At the r²SCAN level, MnGa2Al6 (space group P-62m) shows a ΔEf of 0.0 eV/atom.
According to LDA, MoRu2Zn (space group Fm-3m) (10 GPa) (remark: without LO-TO splitting) has a top zone-centre optical mode of 250 cm^-1.
According to revPBE0, RbAlSi (space group P6_3/mmc) has a calculated E_gap of 1.5 eV.
At the LDA level, Ca4Zn3HgAs4 (space group P1) shows a calculated lowest direct band-gap energy E_dir of 0.795 eV.
At the PBEsol level, GaAg3 (space group P-6m2) (remark: doubtful) shows a ⟨vF⟩ of 11.05 10⁵ m/s.
According to WC, PdZn2 (space group Fm-3m) has a density of states N(E) averaged over approximately EF ± 0.2 eV of 0.312 states/eV per atom and a ⟨vF⟩ of 10.86 10⁵ m/s.
According to r²SCAN, TaIr (space group Cmcm) has a mean atomic volume of 16 Å3/atom. In the lab, TaIr (Pmma) shows a volume of 15.47 Å³/atom (diffraction).
According to evGW@r2SCAN, InAl3P2As2 (space group Pmm2) has a calculated lowest direct band-gap energy E_dir of 2.160 eV.
According to r2SCAN+D3(BJ)-ATM, Li2In2STe3 (space group C2) has a hole effective mass (harmonic mean over directions) of 0.408 m₀.
According to PBEsol+D3(BJ), Ca2BiSb2 (space group Immm) (-2.4% (100) biaxial strain) has a mean atomic volume of 27 Å3/atom.
At the HSE06 level, TiNiGe (space group P-62m) shows a compression modulus of 174 GPa.
According to PBEsol, BaNaN (space group I4mm) (remark: doubtful: the gap is so narrow that the bands may be inverted) has an electron band mass of 0.17 m₀.